At the EAM (force field) level, Pt₇Pb (space group Fm3̄m, #225) (biaxial ε∥ = -2%, (110) plane) shows a cell volume per atom of 16.7 Å³ per atom.
According to GGA-PBEsol, Pb₃HfTi₂O₉ (space group Pm, #6) has a cell volume per atom of 13.1 Å³ per atom.
At the HSE06 level, ZrMn₆GaGe₅ (space group P6̄m2, #187) (remark: doubtful) shows a cell volume per atom of 16.6 Å³ per atom.
According to rev-vdW-DF2, Ge₃Si₃C₄ (space group R3m, #160) (under 2 GPa) has a cell volume per atom of 13.0 Å³ per atom.
According to GGA-PBEsol, MoRu₅ (space group Cmmm, #65) has a cell volume per atom of 13.7 Å³ per atom.
At the GGA-PBEsol level, BaPdSi (space group P2₁3, #198) shows a cell volume per atom of 24.3 Å³ per atom.
At the HSE12 level, chalcopyrite silver aluminium sulfide shows a cell volume per atom of 21.3 Å³ per atom. In experiments on AgAlS2 (I-42d), the volume is 20.80 Å³/atom (diffraction).
At the PET-MAD-S 1.6 (machine-learned potential) level, Au2CuIn (space group Fm-3m) shows a cell volume per atom of 16.9 Å³ per atom.
According to PET-MAD-S 1.6 (machine-learned potential), In₃Ga₄Sb₃As₄ (space group R3m, #160) (biaxial ε∥ = -3%, (101̄0) plane) has a cell volume per atom of 26.8 Å³ per atom.
At the r²SCAN level, RuZr₅N₅ (space group C2/m, #12) shows a cell volume per atom of 12.8 Å³ per atom.
At the PET-MAD-S 1.6 (machine-learned potential) level, WRuIr₂O₈ (space group Cmm2, #35) (+2% [100] uniaxial strain) shows a cell volume per atom of 11.0 Å³ per atom.
According to PET-OMat-S (machine-learned potential), manganese tetraboride (space group Immm, #71) (biaxial ε∥ = -2.4%, (100) plane) has a cell volume per atom of 7.0 Å³ per atom. In the lab, unstrained MnB4 (C2/m) shows a volume of 7.33 Å³/atom (diffraction).